Computed values

In experiments on SrSe (Fm-3m), the volume is 30.23 Å³/atom (diffraction). We ran DFT (PBEsol) on rock-salt SrSe and found that its volume is 29.9 Å³ per atom.